Computed values

WMo2ReS8, sheet, +2% uniaxial strain along a shortest lattice vector / DFT (PBEsol) / theoretical electronic band gap: 0.00 eV
MnIr3 (space group Cmcm, no. 63) / DFT (PBEsol) / a-axis lattice constant: 5.376 Å / b-axis lattice constant: 9.317 Å / length of lattice vector c: 4.262 Å / mass per unit volume: 19.65 g/cm^3 / mean nearest-neighbor separation: 2.623 Å
V2Co3Ni (space group C2, no. 5) / PET-OMat-S (machine-learned potential) / formation energy per atom: -0.10 eV atom⁻¹
FeIr4In3 (space group P4/mmm, no. 123), +2.4% biaxial strain in the (001) plane / DFT (r2SCAN) / density of states within about 0.2 eV of the Fermi energy: 0.324 states/eV per atom / degree of spin polarisation around EF: -25.90 % / maximum site-projected spin moment: 3.528 Bohr magnetons / mL (most magnetic element): 0.090 Bohr magnetons / strain energy: 3.766 meV/atom / ⟨σ∥⟩ (tension positive): 1.144 GPa
Ti8SiC3 (space group R-3m, no. 166), +2.4% biaxial strain in the (10-10) plane, other dimensions held / DFT (PBEsol) / density of states within about 0.4 eV of the Fermi energy: 0.731 states/eV per atom / strain energy: 11.77 meV/atom / ⟨σ∥⟩ (tension positive): 5.303 GPa
LiNbOsSn (space group F-43m, no. 216) / r2SCANh / theoretical electronic band gap: 1.01 eV
Sc4PSeS2 (space group Cmmm, no. 65) / DFT (r2SCAN) / density of states within about 0.4 eV of the Fermi energy: 0.450 states/eV per atom / E − E(P2/m ordering): -10.99 meV/atom
MnPd5Sb (space group P4/mmm, no. 123) / MACE-MPA-0 (machine-learned potential) / V/N: 17.1 Å³/atom
Ni2AuIn2 (space group P3m1, no. 156), at 8 GPa / hybrid DFT (HSE06) / theoretical electronic band gap: 0.00 eV
Sc3Rh2Pt (space group P4/mmm, no. 123), -3% biaxial strain in the (001) plane, other dimensions held / r2SCAN+SOC (remark: doubtful: the k-mesh, or the interpolation on it, may be too coarse) / density of states within about 0.2 eV of the Fermi energy: 0.383 states/eV per atom / strain energy: 34.96 meV/atom / ⟨σ∥⟩ (tension positive): -11.77 GPa
Al3Sc2In2N7 (space group I4/mmm, no. 139), +0.75% biaxial strain in the (001) plane / PET-OMAD-S (machine-learned potential) / V/N: 10.6 Å³/atom
Cs3SO4H (space group P-43m), +2% uniaxial strain along [111] / DFT (r2SCAN) / hole eff. mass (directional harmonic avg.): 0.586 m₀ / strain energy: 0.612 meV/atom / tension-positive uniaxial stress: 0.526 GPa
Fe8GaC4 (space group I4/m, no. 87) / MACE-MPA-0 (machine-learned potential) (remark: without LO-TO splitting) / highest phonon wavenumber at q = 0 (without LO–TO splitting): 556 cm-1
Mg3CoAu2 (space group P4/mmm, no. 123) / DFT (PBEsol) (remark: without LO-TO splitting) / highest phonon wavenumber at q = 0 (without LO–TO splitting): 309 cm-1
CaMgPd2Si2 (space group P-3m1, no. 164) / vdW-DF-C09 (remark: doubtful: it includes the strain energy of another functional's geometry) / formation energy per atom: -0.70 eV atom⁻¹
Mo3Al4 (space group I4/mmm, no. 139), on the lattice of Fe3Al4 / SevenNet-l3i5 (machine-learned potential) / Hill-averaged shear modulus GH: 68.79 GPa / E_VRH: 193.7 GPa / elastic stiffness c11: 363.5 GPa / elastic stiffness c12: 341.4 GPa / elastic stiffness c13: 316.8 GPa / elastic stiffness c33: 532.1 GPa
InAl4AsPSb3 (space group P1, no. 1), P1 order with 80% unlike pairs / DFT (r2SCAN) (remark: doubtful) / hole eff. mass (directional harmonic avg.): 0.226 m₀
MoSiC2 (space group P-4m2, no. 115) / DFT-LDA / lowest Γ-point phonon frequency excluding acoustic modes (imaginary reported as negative): 203.4 cm-1
BaAu2Al2 (space group P4/nmm), at 1 GPa / DFT (PBEsol) / density of states within about 0.2 eV of the Fermi energy: 0.592 states/eV per atom
Pd2InTe (space group P-6m2, no. 187) / DFT (r2SCAN) / mass per unit volume: 9.135 g/cm^3 / mean nearest-neighbor separation: 2.759 Å / a-axis lattice constant: 4.092 Å / length of lattice vector c: 5.706 Å / mean In-site bond distance (CN = 6): 2.761 Å
Al3NP2 (space group P3m1, no. 156), on the lattice of Ga3NP2 / DFT (r2SCAN) / elastic stiffness c33: 238.3 GPa / elastic stiffness c44: 49.90 GPa / VRH Poisson's ratio: 0.278 / polycrystalline longitudinal sound velocity: 8.172 km s⁻¹ / S-wave velocity of the polycrystalline material: 4.532 km s⁻¹ / ΘD (elastic): 582.1 K
Pd3Pt3Ge8 (space group Pm, no. 6), Pm order with 50% unlike pairs / DFT (r2SCAN) / density of states within about 0.4 eV of the Fermi energy: 0.335 states/eV per atom / energy relative to the P2/m ordering with 100% unlike pairs: 1.298 meV/atom
Pt3In2 (space group P63/mmc, no. 194), -1% uniaxial strain along [1-100] / DFT (r2SCAN) / mean transverse normal strain: 0.312 %
C16H30Si2 (space group P-1, no. 2), at 2 GPa / r2SCAN+D3(BJ) / V/N: 7.8 Å³/atom [expt.: C16H30Si2 (P-1) at ambient pressure: volume 9.78 Å³/atom (178 K, diffraction)]
Ni3Sb (space group P63/mmc), at 5 GPa / DFT (r2SCAN) / density of states within about 0.2 eV of the Fermi energy: 0.716 states/eV per atom
LaY3Hf4O14 (space group R-3m), -1.5% biaxial strain in the (0001) plane, other dimensions held / DFT (PBEsol) / ⟨σ∥⟩ (tension positive): -7.035 GPa
Ba3SrNb2O9 (space group P63/mmc, no. 194) / PBE0@PBE / theoretical Eg^dir: 6.042 eV
WAs (space group Pnma), on the lattice of WP / hybrid DFT (HSE06) / ΘD (elastic): 430.8 K
Sc2PSbO8 (space group Cmmm, no. 65) / mTASK / electron band mass: 0.42 m₀
La2ZnPtO6 (space group R-3, no. 148) / TM / electron band mass: 1.30 m₀
HfSnPtSe6 (space group P3m1) / HSE06+D3(BJ) (remark: doubtful: it includes the strain energy of another functional's geometry) / formation energy per atom: -0.80 eV atom⁻¹
NiNb (space group Pm-3m, no. 221) / DFT (r2SCAN) / density of states within about 0.2 eV of the Fermi energy: 1.413 states/eV per atom / mean carrier speed at the Fermi energy: 3.376 10⁵ m/s